In experiments on Hf (P63/mmc), the volume is 22.35 Å³/atom (diffraction). Calculations on hcp Hf in P63/mmc, hexagonal with DFT-PBEsol yield an average volume per atom of 21.5 Å3/atom.